Calculated properties

Ga2AlN3 in P3m1, no. 156 | PET-MAD-S 1.6 (machine-learned potential) | lowest optical phonon at the zone centre (negative if imaginary) 127.8 cm⁻¹
Ga5AlN6 in P3m1, no. 156, +2.4% biaxial strain in the (0001) plane | HSE06@PBE | theoretical smallest direct gap 3.157 eV
MgAs2TiS6 in R3, no. 146 | PBEsol (remark: doubtful) | mean electron mass 1.63 m_e
ZrTiSi4 in C2/m, no. 12, +1% biaxial strain in the (010) plane | TPSS | density of states within about 0.4 eV of the Fermi level 0.308 states/eV per atom
CoAl2 in P-3m1, no. 164 | rVV10 | density of states within about 0.2 eV of the Fermi level 0.603 states/eV per atom | mean Fermi velocity 4.661 10⁵ m/s | spin polarisation near the Fermi level -6.69 % | largest spin moment on one atom 0.593 μB
NbTi3O8 in Immm, no. 71 | PET-OMat-S (machine-learned potential) (remark: without LO-TO splitting) | top optical phonon 683 cm-1
NiCu2Al in F-43m, no. 216 | r2SCAN (remark: without LO-TO splitting) | top optical phonon 319 cm-1
PtNi2TeO6 in R3, no. 146 | PBE | elastic constant C44 60.58 GPa | largest spin moment on one atom 1.545 μB | Poisson's ratio (Hill average) 0.354 | longitudinal speed of sound in a polycrystal 5.186 km/s | transverse speed of sound in a polycrystal 2.466 km/s | elastic Debye temperature 365.4 K
VNbN2 in P-3m1 | PBEsol | density 7.462 g/cm³ | mean distance to the nearest neighbour 2.108 Å | lattice constant a 2.825 Å | lattice constant c 5.532 Å | mean distance from the Nb site to its 6 nearest neighbours 2.204 Å
NbRuMo2 in Fm-3m, no. 225 | PBE | Poisson's ratio (Hill average) 0.333 | longitudinal speed of sound in a polycrystal 6.010 km/s | transverse speed of sound in a polycrystal 3.005 km/s | elastic Debye temperature 399.9 K
AlTaO4 in I-4m2 | PBE (remark: doubtful: it includes the strain energy of another functional's geometry) | energy of formation -2.83 eV/atom
NbO2 in I41/amd, no. 141, -1.5% biaxial strain in the (001) plane | r2SCAN | lattice constant a 3.954 Å | lattice constant c 8.848 Å | density 5.999 g/cm³ | mean distance to the nearest neighbour 1.977 Å | shortest distance from O to its first shell of neighbours 1.977 Å | longest distance from O to its first shell of neighbours 2.164 Å; vs experiment: unstrained NbO2 (I41/a): density 5.9 g/cm³ (single crystal, 293 K)
SrHf5 in P2/m, no. 10, +2.25% uniaxial strain along [010] | PET-OMAD-S (machine-learned potential) | volume 24.1 Å³/atom
alpha-PbO2-type GeO2 | MACE-MPA-0+D3(BJ) (machine-learned potential) | energy of formation -1.86 eV/atom; vs experiment: GeO2 (hexagonal, P3121): formation enthalpy -557.82 kJ/mol (298 K)
BaSrTi2O6 in Pm, no. 6 | revPBE | theoretical smallest direct gap 2.595 eV; vs experiment: BaSrTi2O6 (alloy, Pm-3m): smallest direct gap 3.96 eV (film, optical transmittance)
Mg3ZnO4 in Pm-3m, no. 221, at 10 GPa | PBEsol | volume 9.0 Å³/atom
InGa3O6 in Cm, no. 8 | PBEsol | theoretical smallest direct gap 1.875 eV; vs experiment: In0.5Ga1.5O3 (alloy, monoclinic beta-Ga2O3 type (dominant), C2/m): band gap 4.55 eV (film)
GeSiC2 in P-6m2, no. 187, -0.75% biaxial strain in the (0001) plane | PBE+D3(BJ) | energy relative to the unstrained cell 3.377 meV/atom | mean in-plane stress, positive in tension -5.002 GPa
YSc2Ga2N5 in R-3m, no. 166 | PBEsol | volume 11.0 Å³/atom
B20 MnSi, +1% biaxial strain in the (001) plane | PBE | density of states within about 0.2 eV of the Fermi level 0.613 states/eV per atom | spin polarisation near the Fermi level -51.30 % | largest spin moment on one atom 1.025 μB; vs experiment: unstrained MnSi (cubic B20, P213): ordered moment 0.4 μB (for Mn, helimagnetic ordered state)
TiRuPtAl in P4mm, no. 99 | SevenNet-l3i5 (machine-learned potential) | energy of formation -0.93 eV/atom
AlBN2 in P3m1, -3% biaxial strain in the (0001) plane, other dimensions held | PBEsol | lowest optical phonon at the zone centre (negative if imaginary) 139.2 cm⁻¹
Mg5ZnO6 in C2/m, no. 12, +2% biaxial strain in the (001) plane, other dimensions held | PBE | mean electron mass 0.31 m_e
Bi4PO4Cl in C2/m, -2% biaxial strain in the (001) plane | PBE | lattice constant a 12.36 Å | lattice constant b 3.807 Å | lattice constant c 8.259 Å | density 8.452 g/cm³ | mean distance to the nearest neighbour 2.392 Å | shortest distance from Bi to its first shell of neighbours 2.216 Å
Ag2ZnC4N4S4 in C2/c, no. 15, +1.5% uniaxial strain along [100], other dimensions held | PBEsol (remark: doubtful) | hole mass (harmonic mean over directions) 3.188 m_e
Cs2Tl2BrCl5 in I4mm, -3.6% uniaxial strain along [100], other dimensions held | PBEsol | energy relative to the unstrained cell 4.631 meV/atom | uniaxial stress, positive in tension -1.161 GPa
SnSiO4 in I-4, +0.5% biaxial strain in the (110) plane | PBE+D3(BJ) | mean electron mass 0.61 m_e
PdNiZn2 in P4/mmm, no. 123, +0.8% uniaxial strain along [110] | PBE | mean transverse strain -0.245 %
GeSi5N8 in Pm, no. 6 | PBEsol | hole mass (harmonic mean over directions) 1.070 m_e
PtNi5Si3 in Amm2 | PET-OMat-S (machine-learned potential) (remark: doubtful: it relaxed to a cell whose proportions differ from the given one's by over 8%) | volume 12.0 Å³/atom
fcc Nb | PBEsol | volume 18.3 Å³/atom; vs experiment: Nb (Im-3m): volume 17.98 Å³/atom (diffraction)
GaS, 2D form, +1.2% biaxial strain in its plane | PET-OMat-S (machine-learned potential) | energy relative to the unstrained cell 2.428 meV/atom | mean in-plane stress, positive in tension 1.106 N/m